First-principles data

In experiments on unstrained BPO4 (I-4), the volume is 10.38 Å³/atom (diffraction). GGA-PBEsol predicts that cristobalite-type BPO4 [I-4] (+0.75% biaxial strain in the (001) plane) has a cell volume per atom of 10.8 Å³/atom.
revPBE gives PbSnNb2O6 [P4/mmm] (+2.4% biaxial strain in the (100) plane) a DOS near E_F (about ±0.2 eV) of 0.432 states/eV per atom.
GGA-PBEsol predicts that In2AlGaO6 [R3] (at 9 GPa) has a m_e* of 0.25 m_0.
r2SCAN meta-GGA predicts that CdSbS2Br [C2/m] has an E_form of -0.68 eV atom⁻¹.
GGA-PBEsol predicts that HfVO4 [I-4m2] (started as Imm2) has a cell volume per atom of 12.2 Å³/atom.
GGA-PBEsol predicts that Si2GeN4 [P1] (+1% uniaxial strain along [010]) (remark: without LO-TO splitting) has a highest-frequency Γ mode without LO–TO splitting of 998 cm⁻¹.
r2SCAN meta-GGA predicts that Sc2InGaO6 [Cm] has a calculated E_g of 3.65 eV.
SevenNet-0 (machine-learned potential) gives ordered SrTi0.5Hf0.5O3 [P4/mmm] an E_form of -3.28 eV atom⁻¹.
MACE-MPA-0 (machine-learned potential) gives NbWCN [P3m1] an E_form of -0.39 eV atom⁻¹.
DFT-LDA predicts that ordered PbTe0.5S0.5 [Cm] has a calculated minimum vertical band gap of 0.490 eV.
GGA-PBEsol gives a sheet of VSeTe (-0.5% biaxial strain in its plane) a net magnetic moment μ of 0.33 μB per atom.
rigid-ion Morse (force field) predicts that Ca4ZnO5 [I4/mmm] (+3% uniaxial strain along [001], other dimensions held) has an E_strain of 8.507 meV/atom and a σ (uniaxial, tension positive) of 6.560 GPa.